## (11-20) KLi2AcBi2 surface (P-3m1, trigonal), 9.8 Å slab
HSEsol results
calculated lowest direct band-gap energy E_dir: 1.079 eV

## (10-11) SrMg2As2 surface (P-3m1, trigonal), 6.8 Å slab
rSCAN results
calculated lowest direct band-gap energy E_dir: 1.931 eV

## Cd2ZnS2Te (Imm2, orthorhombic)
sX-LDA results
calculated lowest direct band-gap energy E_dir: 1.029 eV

## SbAsTe3 (C2/m, monoclinic)
HSE03 results
calculated lowest direct band-gap energy E_dir: 0.496 eV

## (001) Na4UO5 surface (I4/m, tetragonal), 6.9 Å slab
r2SCAN+D3(BJ) results
calculated lowest direct band-gap energy E_dir: 2.140 eV

## Ca2Pb (dicalcium plumbide) (Pnma, orthorhombic), (100) facet, 14.7 Å slab
HSEsol results
calculated lowest direct band-gap energy E_dir: 0.861 eV
measured: bulk Ca2Pb (Pnma): band gap = 0.46 eV (temperature dependence of resistivity)

## ScSb5Se6Te3 (Cm, monoclinic), 2D slab, layer count 2
HSE06+D3 results
calculated lowest direct band-gap energy E_dir: 0.626 eV

## (010) LaYO4 surface (Cm, monoclinic), 5.9 Å slab
PBEsol results
calculated lowest direct band-gap energy E_dir: 2.422 eV

## (100) Li2RaGeSe4 surface (I-42m, tetragonal), 3.5 Å slab
r²SCAN results
calculated lowest direct band-gap energy E_dir: 2.071 eV

## (11-20) SrCa2N2 surface (P-3m1, trigonal), 11.8 Å slab
r²SCAN results
calculated lowest direct band-gap energy E_dir: 1.020 eV

## (100) Cs3VO2S2 surface (Imm2, orthorhombic), 16.3 Å slab
HSE06 results
calculated lowest direct band-gap energy E_dir: 3.294 eV

## (100) PbSnSe2 surface (P4/nmm, tetragonal), 6.5 Å slab
HISS results
calculated lowest direct band-gap energy E_dir: 1.115 eV

## Li2PtF6 (P42/mnm)
mTASK results
calculated lowest direct band-gap energy E_dir: 3.606 eV

## CdSiN2 (I-42d), (110) surface, 10.1 Å film
HSE06 results
calculated lowest direct band-gap energy E_dir: 2.732 eV

## ZnO (zinc monoxide) (I4/m, tetragonal), (110) facet, 17.4 Å slab
r²SCAN results
calculated lowest direct band-gap energy E_dir: 1.693 eV
measured: bulk ZnO (P63mc): band gap = 3.37 eV (300 K)

## (110) Ba2AuSb surface (Fm-3m, cubic), 11.5 Å slab
HISS results
calculated lowest direct band-gap energy E_dir: 1.011 eV

## (100) ordered Sr0.5Ca0.5CrO4 surface (I-4m2, tetragonal), 11.1 Å slab
HSE06 results
calculated lowest direct band-gap energy E_dir: 4.035 eV

## (100) B5As3Sb2 surface (C2, monoclinic), 7.8 Å slab
HISS results
calculated lowest direct band-gap energy E_dir: 0.890 eV

## (001) Sr2Pb surface (Pnma, orthorhombic), 5.0 Å slab
HISS+SOC results
remark: doubtful: the gap is so narrow that the bands may be crossed or inverted
calculated lowest direct band-gap energy E_dir: 0.124 eV

## (001) wolframite-type magnesium molybdate surface, 9.8 Å slab
HISS results
calculated lowest direct band-gap energy E_dir: 5.398 eV
measured: MgMoO4 (C2/m): optical gap = 4.97 eV (the energy at which the edge's Urbach tails converge, from 100 to 500 K, by optical absorption, on a single crystal)

## IrF3 (iridium(III) fluoride) (R-3c, rhombohedral)
HISS+SOC results
calculated lowest direct band-gap energy E_dir: 4.239 eV

## HgZnSe2 (Cm), (010) surface, 4.1 Å film
HISS results
calculated lowest direct band-gap energy E_dir: 2.773 eV

## gamma-H4NBr (P4/nmm, tetragonal), 2D slab, layer count 2
HSE06+D3 results
calculated lowest direct band-gap energy E_dir: 5.835 eV
hole conductivity effective mass (directional harmonic mean): 7.297 m_0

## CaHgO2 (R-3m), (11-20) surface, 3.6 Å film
HSE12 results
calculated lowest direct band-gap energy E_dir: 4.992 eV

## Ag2PdO2 (C2/m, monoclinic)
LDA results
calculated lowest direct band-gap energy E_dir: 0.665 eV

## (100) SrBe2PAs surface (I4mm, tetragonal), 3.7 Å slab
HSE03 results
remark: doubtful: the cells may differ in a second way, such as a distortion that only some of them made, so their differences needn't come from the stated change
calculated lowest direct band-gap energy E_dir: 1.906 eV

## ZnTe (zinc telluride) (R-3m, rhombohedral)
PBEsol+D3(BJ) results
calculated lowest direct band-gap energy E_dir: 0.686 eV
measured: ZnTe (F-43m): band gap = 2.26 eV (bulk)

## (010) ordered In0.2Al0.8As0.6Sb0.4 surface (Cm, monoclinic), 8.4 Å slab
HSE12 results
calculated lowest direct band-gap energy E_dir: 2.050 eV

## (100) ordered Rb0.2K0.8F surface (C2/m, monoclinic), 11.0 Å slab
HSE06 results
calculated lowest direct band-gap energy E_dir: 5.568 eV

## Hf2ZrS4Te2 (C2/m, monoclinic), 2D slab, layer count 2
r2SCAN+SOC results
calculated lowest direct band-gap energy E_dir: 0.358 eV

## (100) CsNaHgTe2 surface (I-4m2, tetragonal), 4.8 Å slab
GW (G₀W₀@r2SCAN) results
calculated lowest direct band-gap energy E_dir: 3.112 eV

## CsCu2Cl2I (P21/m), (100) surface, 21.2 Å film
HSE06 results
calculated lowest direct band-gap energy E_dir: 3.479 eV